[r2SCAN meta-GGA] ZnAl2Se2S2 [P2]: ρ = 3.640 g/cc, mean nearest-neighbour (NN) spacing = 2.322 Å, unit cell dimension a = 5.329 Å, b-axis lattice constant = 5.289 Å, length of lattice vector c = 5.528 Å, conventional-cell β = 91.33 degrees
[r2SCAN meta-GGA] PbCl2-type CaF₂: ρ = 3.522 g/cc, mean nearest-neighbour (NN) spacing = 2.310 Å, unit cell dimension a = 5.927 Å, b-axis lattice constant = 3.563 Å, length of lattice vector c = 6.972 Å, minimum distance from Ca to any other atom = 2.288 Å [experiment: a = 6.018, b = 3.614, c = 7.023 Å (single crystal, single-crystal X-ray diffraction, on the paper's own axes); CaF2 (cubic, Fm-3m): density = 3.18 g/cm³ (293 K)]
[r2SCAN meta-GGA] Nb₃AsP₂ [P6̄m2, #187]: ρ = 6.959 g/cc, mean nearest-neighbour (NN) spacing = 2.556 Å, unit cell dimension a = 3.363 Å, length of lattice vector c = 10.12 Å, mean Nb-site bond distance (CN = 6) = 2.573 Å
[r2SCAN meta-GGA] SrCa₃Rh₆Zn₂ [R3m, #160]: ρ = 7.354 g/cc, mean nearest-neighbour (NN) spacing = 2.747 Å, unit cell dimension a = 5.472 Å, length of lattice vector c = 24.97 Å, Sr–neighbour distance averaged over the 16 closest atoms = 3.184 Å, Ca–neighbour distance averaged over the 16 closest atoms = 3.167 Å
[GGA-PBEsol] GdInO3 [R-3c]: ρ = 7.994 g/cc, mean nearest-neighbour (NN) spacing = 2.154 Å, unit cell dimension a = 5.793 Å, length of lattice vector c = 13.72 Å, mean In-site bond distance (CN = 6) = 2.142 Å
[r2SCAN meta-GGA] Au₃Zn [P4/mmm, #123]: ρ = 16.43 g/cc, mean nearest-neighbour (NN) spacing = 2.769 Å, unit cell dimension a = 2.949 Å, length of lattice vector c = 7.625 Å, mean Au-site bond distance (CN = 12) = 2.895 Å
[r2SCAN meta-GGA] Sn2HgO2Cl2 [C2/m]: ρ = 5.711 g/cc, mean nearest-neighbour (NN) spacing = 2.358 Å, unit cell dimension a = 11.95 Å, b-axis lattice constant = 3.793 Å, length of lattice vector c = 8.491 Å, conventional-cell β = 125.2 degrees
[r2SCAN meta-GGA] Sn5SSe3Te [I4mm]: ρ = 5.793 g/cc, mean nearest-neighbour (NN) spacing = 2.816 Å, unit cell dimension a = 4.291 Å, length of lattice vector c = 30.83 Å, mean Sn-site bond distance (CN = 6) = 3.060 Å
[GGA-PBEsol] CaNiSe₂ [Cmcm, #63]: ρ = 4.882 g/cc, mean nearest-neighbour (NN) spacing = 2.460 Å, unit cell dimension a = 3.938 Å, b-axis lattice constant = 19.94 Å, length of lattice vector c = 4.448 Å, Se-site bond distance averaged over the first neighbor shell = 2.296 Å
[r2SCAN meta-GGA] TiSnS₄ [I4̄, #82]: ρ = 3.038 g/cc, mean nearest-neighbour (NN) spacing = 2.297 Å, unit cell dimension a = 5.632 Å, length of lattice vector c = 10.16 Å, mean Ti-site bond distance (CN = 4) = 2.274 Å
[r2SCAN meta-GGA] SrSnO₃ [R3̄, #148]: ρ = 5.741 g/cc, mean nearest-neighbour (NN) spacing = 2.139 Å, unit cell dimension a = 5.610 Å, length of lattice vector c = 16.20 Å, Sr–neighbour distance averaged over the 6 closest atoms = 2.533 Å [experiment: SrSnO3 (perovskite, Pnma): density = 6.434 g/cm³ (from unit-cell volume)]
[r2SCAN meta-GGA] TiSi3Ge4 [Pm]: ρ = 4.346 g/cc, mean nearest-neighbour (NN) spacing = 2.416 Å, unit cell dimension a = 5.475 Å, b-axis lattice constant = 3.951 Å, length of lattice vector c = 7.539 Å, conventional-cell β = 97.98 degrees